First-principles data

crystal & space group & system & theory & remark & result & observed \\
\hline
cubic LiScIrSb & F-43m, #216 & - & vdW-DF3-opt1 & - & electron band mass 0.45 m_e & - \\
tetragonal Rh5Zn & P4/mmm, #123 & +1.6% biaxial strain in the (001) plane & HSE06 & - & DOS near EF (about ±0.2 eV) 0.839 states/eV per atom; ΔE vs. the undeformed cell 7.225 meV atom⁻¹; direction-averaged in-plane stress σip (positive for tension) 4.973 GPa & - \\
orthorhombic WIrNiSi3 & Pmm2, #25 & - & SG4 & - & computed energy gap 0.00 eV & - \\
monoclinic ordered CrTe1.5Se0.5 & P21, #4 & - & SevenNet-0 (machine-learned potential) & - & cell volume per atom 23.0 A^3/atom & - \\
hexagonal TaRhFe & P63/mmc, #194 & - & PET-OMat-S (machine-learned potential) & - & K0 228 GPa & - \\
monoclinic TaAu & P21/m, #11 & on the lattice of VAu & HSE06 & - & average Fermi velocity 5.695 10⁵ m/s & - \\
Y2SeO5 & Aem2 & - & rVV10 & - & harmonic mean of the directional hole effective masses 1.941 m_e & - \\
monoclinic Sr2ThLi2S5 & C2/m, #12 & - & SG4 & - & electron band mass 0.53 m_e & - \\
monoclinic Rh3PtGa2 & P2/m, #10 & - & HISS & - & DOS near EF (about ±0.2 eV) 0.421 states/eV per atom & - \\
cubic Hf3Te & Pm-3n, #223 & - & r²SCAN & - & cell volume per atom 21.3 A^3/atom & - \\
orthorhombic V3Ru & Immm, #71 & - & HSEsol+SOC & - & DOS near EF (about ±0.2 eV) 0.455 states/eV per atom; average Fermi velocity 5.423 10⁵ m/s & - \\
CaBiS2Br & C2/m & - & MACE-MPA-0 (machine-learned potential) & without LO-TO splitting & top zone-centre optical mode 305 1/cm & - \\
Ga4PAsSb2 & Pmm2 & +0.75% uniaxial strain along [010] & r²SCAN & without LO-TO splitting & top zone-centre optical mode 326 1/cm & - \\
CdHg2Te2Se & Cmc21 & - & PBE0-1/3 & - & computed energy gap 1.60 eV & - \\
orthorhombic Ti3GeO8 & Pmmm, #47 & - & PBEsol & - & computed direct band gap 1.423 eV & - \\
palmierite-type strontium orthovanadate & - & -3.6% biaxial strain in the (0001) plane & r²SCAN & - & cell volume per atom 13.4 A^3/atom & unstrained Sr3V2O8 (R-3m): volume 14.10 Å³/atom (diffraction) \\
TiNbCN & P21/m & - & PBEsol & - & room-temperature resistivity 18.1 μΩ-cm & - \\
Nb3W5 & Im-3m & - & HSE06 & - & lowest zone-centre optic mode frequency (negative when imaginary) 147.5 1/cm & - \\
tetragonal MgScAu2 & P4/mmm, #123 & - & HSE12 & doubtful: it includes the strain energy of another functional's geometry & energy difference ΔE with respect to the Fm-3m phase 21.74 meV atom⁻¹ & - \\
monoclinic InGaAl2P2Sb2 & Pm, #6 & - & LDA & - & K0 66 GPa & - \\
tetragonal NbPdPt & I4mm, #107 & - & HSE06 & - & DOS near EF (about ±0.2 eV) 0.366 states/eV per atom; average Fermi velocity 5.541 10⁵ m/s; GH 75.11 GPa; polycrystalline Young's modulus (Hill) 203.6 GPa; polycrystalline Poisson's ratio ν (Hill average) 0.355 & - \\
Mn2CoB2 & Cmmm & - & vdW-DF-cx & - & magnetization M 1.11 μB/atom & - \\
orthorhombic Sr2Mg2SeS3 & Pmm2, #25 & - & r²SCAN & - & static εr 13.7 & - \\
TiAuNiAl & F-43m & - & PBEsol & without LO-TO splitting & top zone-centre optical mode 273 1/cm & - \\
monoclinic In2Ga2AsP2Sb & P2, #3 & -1% biaxial strain in the (100) plane & LDA & - & ΔE vs. the undeformed cell 1.555 meV atom⁻¹; direction-averaged in-plane stress σip (positive for tension) -0.974 GPa & - \\
orthorhombic Ba2ScAsS3O3 & Fmm2, #42 & - & PBEsol & - & harmonic mean of the directional hole effective masses 0.482 m_e; ω_max(Γ) of the simulation cell 662.2 1/cm & - \\
orthorhombic Cs2Na2HfTe4 & C222, #21 & - & r²SCAN & - & computed energy gap 2.44 eV & - \\
trigonal KNaTeCl6 & P312, #149 & - & r2SCAN+D3(BJ)-ATM & - & electron band mass 1.54 m_e & - \\
monoclinic TiSnS4 & Cm, #8 & - & rVV10 & - & cell volume per atom 21.9 A^3/atom & - \\
ScZn2In & P4/mmm & - & LDA & - & DOS near EF (about ±0.2 eV) 0.592 states/eV per atom; average Fermi velocity 5.733 10⁵ m/s & - \\
tetragonal Al3As2Sb & I-4m2, #119 & - & r²SCAN & - & unit cell dimension a 4.135 Å; cell parameter along the c axis 17.52 Å; theoretical density 3.908 g/cm3; average nearest-neighbor distance ⟨dNN⟩ 2.509 Å; shortest As nearest-neighbour distance 2.485 Å; maximum first-shell bond length around arsenic 2.488 Å & - \\
MgCd3S2Se2 & R3m & -1% biaxial strain in the (0001) plane & PBEsol & - & ΔE vs. the undeformed cell 1.678 meV atom⁻¹; direction-averaged in-plane stress σip (positive for tension) -1.330 GPa & - \\